sodium ferrite (Pna21)
functional: RPBE
remark: in its own antiferromagnetic order
magnetic moment per atom: 0.00 μ_B/atom
expt.: NaFeO2 (R-3m): saturation moment per atom 1.25 μB (in a saturating field, pulsed-field magnetization to 25 T)

LaFe4Sb12 (Im-3)
functional: rVV10
magnetic moment per atom: 0.06 μ_B/atom

europium(II,III) sulfide (I-43d)
functional: PBE+D3
magnetic moment per atom: 2.71 μ_B/atom

CdI2-type titanium dichloride
functional: r²SCAN
remark: in its own antiferromagnetic order
magnetic moment per atom: 0.00 μ_B/atom

FeV2O4 (Fd-3m)
functional: r²SCAN0
magnetic moment per atom: 1.14 μ_B/atom
expt.: saturation moment per atom 0.151 μB (spinel, 4 K)

orthoferrite ytterbium ferrite
functional: HSE
remark: in its own antiferromagnetic order
magnetic moment per atom: 0.00 μ_B/atom
expt.: saturation moment per atom 0.009 μB (orthoferrite, in a saturating field, weak ferromagnetic moment of canted antiferromagnet)

Heusler Mn2VGa
functional: rev-vdW-DF2
magnetic moment per atom: 0.49 μ_B/atom
expt.: net moment 0.47 μB/atom (at 5 K, on a polycrystal)

antiperovskite MgNi3C
functional: revTPSS
magnetic moment per atom: 0.00 μ_B/atom